Formula & Symmetry & Functional & Remark & V/N [Å³/atom] & expt. \\
\hline
ordered Ta2W2.5Mo0.5 & P4/mmm & DFT-PBEsol & - & 16 & - \\
GaIn3Al2N2As4 & Cm & PET-OMAD-S (machine-learned potential) & - & 21 & - \\
intermetallic Rh5CuAl4 & P4/mmm & DFT-r2SCAN & - & 13 & - \\
barium lead scandium oxide Ba2PbSc4O9 & R-3m & DFT-PBEsol & - & 14 & - \\
BaZn2Si2 & I4/mmm & DFT-r2SCAN & - & 20 & - \\
V2Pt & I4/mmm & MEAM (force field) & - & 14 & - \\
intermetallic TiCoNiZn & I-4m2 & DFT-r2SCAN & - & 12 & - \\
intermetallic YPt2Cu & I4/mmm & r2SCAN+SOC & - & 17 & - \\
titanium tantalum indium carbide Ti3TaIn2C2 & P3m1 & DFT-PBEsol & - & 15 & - \\
Sr2Ag2ZrSe4S & Cm & SevenNet-0+D3(BJ) (machine-learned potential) & - & 24 & - \\
intermetallic Ca2AuGa & Fm-3m & MACE-MPA-0 (machine-learned potential) & - & 25 & - \\
tin cadmium mercury sulfide SnCd2HgS4 & I-4 & DFT-r2SCAN & - & 28 & - \\
cesium rubidium rhodium oxide Cs2Rb2RhO4 & Cm & DFT-HSE06 & - & 24 & - \\
intermetallic Ta2Mo9 & P-1 & DFT-PBEsol & doubtful: it relaxed to a cell whose proportions differ from the given one's by over 8% & 16 & - \\
Ca5N2Se2 & C2/m & DFT-r2SCAN & - & 22 & - \\
Hf3PtAl3Ge2 & P-62m & DFT-r2SCAN & - & 17 & - \\
Y3LuSi4 & Cm & DFT-PBEsol & - & 21 & - \\
ordered Mg0.8Zn0.2In & P4/mmm & DFT-r2SCAN & - & 22 & - \\
Zn4SbP3I4 & Cm & PBEsol+D3 & - & 28 & - \\
SrS3 & Aea2 & PET-OMat-S (machine-learned potential) & - & 26 & - \\
Sn2Ge2S3Se5 & Pm & PET-MAD-S 1.6+D3(BJ) (machine-learned potential) & - & 23 & - \\
B19′ TiNi & - & EAM (force field) & doubtful: it relaxed to a cell whose proportions differ from the given one's by over 8% & 14 & volume 13.73 Å³/atom (diffraction) \\
BaSbSe2F & P21/c & rVV10 & - & 28 & BaSbSe2F (P-1): volume 26.88 Å³/atom (293 K, diffraction) \\
strontium cadmium oxide Sr2CdO3 & P-3m1 & r2SCAN+rVV10 & - & 15 & - \\